Simulation summary

## Ba2Li6In (#164)
HSE06 results
volume per atom: 29.3 Å^3/atom

## Nb5Pb (#65)
PBEsol results
volume per atom: 18.4 Å^3/atom

## K2MgCl2Br2 (#139)
PBEsol results
volume per atom: 28.3 Å^3/atom

## H3PO4 (Cm)
r²SCAN+D3(BJ) results
volume per atom: 8.7 Å^3/atom
expt.: H3PO4 (P212121): volume 9.02 Å³/atom (295 K, diffraction)

## CsCl-type HfRu, -1.5% uniaxial strain along [111]
PBEsol results
volume per atom: 16.3 Å^3/atom
expt.: unstrained HfRu (Pm-3m): volume 16.77 Å³/atom (diffraction)

## Cu3Se2 (#155)
HSE06 results
volume per atom: 17.1 Å^3/atom
expt.: Cu3Se2 (P-421m): volume 17.54 Å³/atom (diffraction)

## TiNbGa2As2 (P4mm)
TM results
volume per atom: 16.5 Å^3/atom

## YSi3 (#63), at 2 GPa
PET-OMat-S (machine-learned potential) results
volume per atom: 18.6 Å^3/atom

## Ti3WCN2 (#44)
r2SCAN results
volume per atom: 11.0 Å^3/atom

## Sr2IrCoSi2 (#115)
HSE06 results
volume per atom: 23.7 Å^3/atom

## In4Pd6SnPb (#12), +1% biaxial strain in the (100) plane
PET-OMat-S (machine-learned potential) results
volume per atom: 19.0 Å^3/atom

## Nb2C (#164), +2.25% biaxial strain in the (10-10) plane
MACE-MPA-0 (machine-learned potential) results
volume per atom: 14.2 Å^3/atom

## MgCdPbHgSe4 (#82)
CHGNet 0.3.0 (machine-learned potential) results
volume per atom: 31.5 Å^3/atom

## ZrSeS4 (P2/m)
rev-vdW-DF2 results
volume per atom: 22.0 Å^3/atom

## C2H12F6N6Ti (#12), at 8 GPa
r²SCAN+D3(BJ) results
volume per atom: 7.2 Å^3/atom

## FePt3Ni2 (#65)
r2SCAN results
volume per atom: 13.4 Å^3/atom

## MgCd2Hg2Te5 (#12), at 8 GPa
r2SCAN results
volume per atom: 25.0 Å^3/atom

## V2C (Pnma)
r2SCAN results
volume per atom: 10.8 Å^3/atom
expt.: V2C (Pbcn): volume 10.99 Å³/atom (diffraction)

## Hf2FeCu (#123)
HSE06 results
volume per atom: 16.2 Å^3/atom

## NbMoAuAl5 (Pmm2)
PET-MAD-S 1.6 (machine-learned potential) results
volume per atom: 15.5 Å^3/atom

## Ca2YSe3 (#164)
HSE06 results
volume per atom: 25.1 Å^3/atom

## BeAs2 (#15), +0.8% biaxial strain in the (001) plane
MACE-MPA-0 (machine-learned potential) results
volume per atom: 19.6 Å^3/atom

## MnTiCl6 (R-3)
PBEsol results
volume per atom: 21.6 Å^3/atom

## BaAg2Sn3 (#191)
SevenNet-l3i5 (machine-learned potential) results
volume per atom: 28.0 Å^3/atom